Simulation summary

Formula & Space group & Theory & Cell volume per atom [A^3/atom] & experimental value \\
\hline
RbF2 & I4/mmm & HSE06 & 19.7 & - \\
Ag3O & P-31m & CHGNet 0.3.0 (machine-learned potential) & 15.9 & volume = 15.16 Å³/atom (diffraction) \\